Formula	Symmetry	System	Method	Volume per atom [Å³ per atom]	experiment
NbAs2	Pa-3, cubic	-	MACE-MPA-0 (machine-learned potential)	21.8	NbAs2 (C2/m): volume = 18.01 Å³/atom (295 K, diffraction)
delafossite CuAlO2	R-3m, rhombohedral	+3% axial strain in the [1-100] direction	PBEsol	10.1	unstrained CuAlO2 (R-3m): volume = 10.04 Å³/atom (diffraction)